Computed values

1. VBiO3 in No. 221, constrained to the AlBiO3 lattice: LDA (VWN) DOS near EF (about ±0.2 eV) 0.489 states/eV per atom, largest local spin magnetic moment μ_spin 0.000 μB
2. TiTaCo in No. 69: rMS-RPBEl DOS near EF (about ±0.2 eV) 1.107 states/eV per atom
3. Sc2AsTe in No. 194: rev-vdW-DF2 DOS near EF (about ±0.2 eV) 0.534 states/eV per atom
4. CoCu7 in No. 225: PBEsol+SOC (remark: not the ground state) DOS near EF (about ±0.2 eV) 0.648 states/eV per atom, largest local spin magnetic moment μ_spin 0.982 μB, largest absolute orbital contribution to an atom's magnetic moment 0.100 μB
5. Sn4GeSi3 in No. 8: PBEsol DOS near EF (about ±0.2 eV) 0.061 states/eV per atom
6. FePtCu2 in No. 119: HSEsol DOS near EF (about ±0.2 eV) 0.216 states/eV per atom, spin polarisation near the Fermi level -10.48 %, largest local spin magnetic moment μ_spin 3.494 μB
7. Ta4C5 in No. 87: r²SCAN DOS near EF (about ±0.2 eV) 0.339 states/eV per atom
8. V5Ir in No. 65: r²SCAN DOS near EF (about ±0.2 eV) 0.735 states/eV per atom
9. PtAg5 in C2/m: PBEsol DOS near EF (about ±0.2 eV) 0.333 states/eV per atom
10. MoWIr4Ga2 in No. 123: PBEsol DOS near EF (about ±0.2 eV) 0.384 states/eV per atom
11. Cr4Mg in I4/m: LDA DOS near EF (about ±0.2 eV) 0.876 states/eV per atom
12. full-Heusler Co2FeSi: PBEsol+SOC DOS near EF (about ±0.2 eV) 1.126 states/eV per atom, largest local spin magnetic moment μ_spin 2.727 μB, largest absolute orbital contribution to an atom's magnetic moment 0.067 μB [expt.: ordered moment 2.6 μB (L2_1 full Heusler, for Fe, 300 K, XMCD at L2)]
13. LaHgPb in P63mc, on the lattice of EuHgPb: HSE06 DOS near EF (about ±0.2 eV) 0.846 states/eV per atom
14. TiSe in P63/mmc: r²SCAN DOS near EF (about ±0.2 eV) 0.638 states/eV per atom
15. Hf4AuCdC2 in No. 187: TPSS DOS near EF (about ±0.2 eV) 0.545 states/eV per atom
16. GaB4P5 in No. 160, ε_biax = -0.5% in the (0001) plane: PBEsol DOS near EF (about ±0.2 eV) 0.112 states/eV per atom, strain-induced change in total energy 0.609 meV per atom, half-trace of the in-plane stress tensor (compression negative) -1.581 GPa
17. La2NiSnO6 in No. 123, under 3 GPa: LDA DOS near EF (about ±0.2 eV) 0.149 states/eV per atom, spin polarisation near the Fermi level 0.76 %, largest local spin magnetic moment μ_spin 0.461 μB
18. AgPtAu6 in I4/mmm, +2.25% biaxial strain in the (110) plane: HSE06 (remark: doubtful) DOS near EF (about ±0.2 eV) 0.237 states/eV per atom
19. WRu3CoSi5 in P4mm, +2.4% biaxial strain in the (001) plane, other dimensions held: PBEsol DOS near EF (about ±0.2 eV) 0.492 states/eV per atom, strain-induced change in total energy 24.61 meV per atom, half-trace of the in-plane stress tensor (compression negative) 12.71 GPa
20. Sr2CoAsO6 in No. 87: LDA (remark: not the ground state) DOS near EF (about ±0.2 eV) 0.609 states/eV per atom, spin polarisation near the Fermi level -63.31 %, largest local spin magnetic moment μ_spin 2.572 μB
21. Ni3Si4 in No. 12, ε_biax = -1.2% in the (010) plane: r²SCAN (remark: doubtful: the k-mesh, or the interpolation on it, may be too coarse) DOS near EF (about ±0.2 eV) 0.310 states/eV per atom
22. Zr3Sb4 in I4/mmm: PBEsol DOS near EF (about ±0.2 eV) 0.528 states/eV per atom
23. Fe2Pt2CuNi2 in No. 12: TM DOS near EF (about ±0.2 eV) 0.798 states/eV per atom, spin polarisation near the Fermi level -58.45 %, largest local spin magnetic moment μ_spin 2.854 μB
24. IrCu3 in C2/m, -1% biaxial strain in the (001) plane: LDA DOS near EF (about ±0.2 eV) 0.677 states/eV per atom, average electron speed at the Fermi level 3.831 10⁵ m/s